Calculated properties

| formula | symmetry | system | method | remark | result | experiment |
|---|---|---|---|---|---|---|
| MnMgGe | P4/nmm | - | PET-OMat-S (machine-learned potential) | - | V/N 16 A^3/atom | volume = 17.21 Å³/atom (diffraction) |
| Sc4SiSe2S | Fmmm | - | PET-MAD-S 1.6 (machine-learned potential) | - | V/N 20 A^3/atom | - |
| La2AlLuO6 | Pm | - | r2SCAN meta-GGA | - | CBM effective mass 0.55 m0 | - |
| VAg2PO6 | C2/m | -1% equibiaxial strain in (100) | HSE06 hybrid DFT | - | unit cell dimension a 12.70 Å; b-axis length 6.194 Å; length of lattice vector c 6.330 Å; calculated density 5.250 g/cm³; mean distance to the closest neighbouring atom 1.701 Å; shortest V nearest-neighbour distance 1.610 Å | VAg2PO6 (C2/m): a = 12.431, b = 6.298, c = 6.3 Å (single crystal, single-crystal X-ray diffraction, on the paper's own axes) |
| AlCdPd2Sr | I-4m2 | - | DFT (PBEsol) | - | elastic stiffness constant C33 119.1 GPa; elastic stiffness constant C44 24.50 GPa; VRH Poisson's ratio 0.379; longitudinal sound velocity v_l (polycrystalline) 3.895 km/s; speed of sound (shear waves, polycrystal) 1.718 km/s; Debye temperature Θ_D from the average sound velocity 209.3 K | - |
| Co2NiCuAl4 | Pmm2 | - | HISS | - | computed bandgap 0.0 eV | - |
| C3H9ISn | P21/m | - | r2SCAN meta-GGA | - | computed bandgap 4.3 eV | - |
| Hf6CoSe2 | P-62m | - | WC | - | D(E) averaged from about 0.2 eV below to about 0.2 eV above E_F 0.543 states/eV per atom | - |
| Kr | P63/mmc | - | ωB97X | - | computed smallest direct gap 12.93 eV | Kr (solid, Fm-3m): band gap = 11.6 eV (single crystal) |
| Al2Ga2Lu | I4/mmm | - | SevenNet-l3i5 (machine-learned potential) | without LO-TO splitting | highest optical phonon frequency at Γ 261 cm⁻¹ | - |
| Hg6S3SeTe2 | Cm | - | r2SCAN meta-GGA | - | computed bandgap 0.0 eV | - |
| SnHf3 | P63/mmc | - | DFT (PBEsol) | - | unit cell dimension a 6.190 Å; length of lattice vector c 5.046 Å; calculated density 12.98 g/cm³; mean distance to the closest neighbouring atom 3.085 Å | - |
| ZnCl2 | - | sheet, +1.5% biaxial strain in its plane | PET-OMAD-S (machine-learned potential) | - | lowest optical-branch frequency at the BZ center (negative for an imaginary mode) 119.3 cm⁻¹ | - |
| BaTlO6I | P312 | - | r2SCAN meta-GGA | - | CBM effective mass 0.47 m0 | - |
| Zn3Hg3Se4Te2 | P3m1 | -3% axial strain in the [0001] direction | r2SCAN meta-GGA | - | unit cell dimension a 4.334 Å; length of lattice vector c 20.42 Å; calculated density 6.845 g/cm³; mean distance to the closest neighbouring atom 2.533 Å; shortest Te nearest-neighbour distance 2.631 Å; longest Te bond length in the first coordination shell 2.784 Å | - |
| In2BiS | P4/mmm | - | PET-OMat-S (machine-learned potential) | - | lowest optical-branch frequency at the BZ center (negative for an imaginary mode) -86.91 cm⁻¹ | - |
| RhPd3La4 | P-1 | +2% biaxial strain in (001), no Poisson relaxation | r2SCAN meta-GGA | - | computed bandgap 0.0 eV | - |
| Ba3Au4In2 | C2/m | -0.8% uniaxial strain along [010] | r2SCAN meta-GGA | - | V/N 30 A^3/atom | - |
| BeIn5O8 | F-43m | - | r2SCAN meta-GGA | - | formation enthalpy -1.8 eV atom⁻¹ | - |
| Mn8Ir | I4/mmm | - | DFT-LDA | not the ground state; doubtful | D(E) averaged from about 0.2 eV below to about 0.2 eV above E_F 1.470 states/eV per atom | - |
| TaTiSi | P-62m | - | DFT-LDA | - | D(E) averaged from about 0.2 eV below to about 0.2 eV above E_F 0.827 states/eV per atom | - |
| MoCuF6 | R-3 | - | r2SCAN meta-GGA | - | D(E) averaged from about 0.2 eV below to about 0.2 eV above E_F 0.511 states/eV per atom; spin polarisation near the Fermi level 100 %; maximum local spin moment 1.310 μ_B | - |
| SnCu2SiF12 | P-1 | - | HSE06 hybrid DFT | - | maximum local spin moment 0.872 μ_B | - |
| AuZn5 | P4/mmm | - | r2SCAN meta-GGA | - | R at 589 nm 86.47 %; optical constant n at 589 nm 1.253; extinction coefficient at 589 nm 5.654; optical constant n at 193 nm 0.480; extinction coefficient at 193 nm 1.826 | - |
| Au4CaAs2 | R-3m | in the unit cell of CaAu4Sb2 | r2SCAN meta-GGA | - | computed bandgap 0.0 eV | - |
| CrLiCs2H6 | P-3m1 | alternating spin-up and spin-down (10-11) planes | r2SCAN meta-GGA | - | V/N 17 A^3/atom | - |
| ZrFe2Cu6S8 | P-4m2 | - | DFT (PBEsol) | not the ground state; doubtful: the average over energy may be far from the value at the Fermi level itself, and can even change the other way | D(E) averaged from about 0.4 eV below to about 0.4 eV above E_F 0.471 states/eV per atom | - |
| CH3N3O2S | P-1 | - | HSE06+D3(BJ) | - | V/N 11 A^3/atom | volume = 11.45 Å³/atom (120 K, diffraction) |
| PtSi2O4 | P21/c | -2% axial strain in the [100] direction | r2SCAN+rVV10 | - | unit cell dimension a 4.578 Å; b-axis length 5.700 Å; length of lattice vector c 6.212 Å; calculated density 7.181 g/cm³; mean distance to the closest neighbouring atom 1.784 Å; shortest O nearest-neighbour distance 1.740 Å | - |
| Ag2Ca | P6/mmm | - | r2SCAN meta-GGA | - | V/N 24 A^3/atom | Ag2Ca (Imma): volume = 23.05 Å³/atom (diffraction) |
| MnAu3In | P21/m | - | r2SCAN meta-GGA | - | V/N 18 A^3/atom | - |
| TaBi2NaO6 | R3 | R3 atomic arrangement with 46% mixed pairs | MACE-MPA-0 (machine-learned potential) | - | formation enthalpy -2.0 eV atom⁻¹ | - |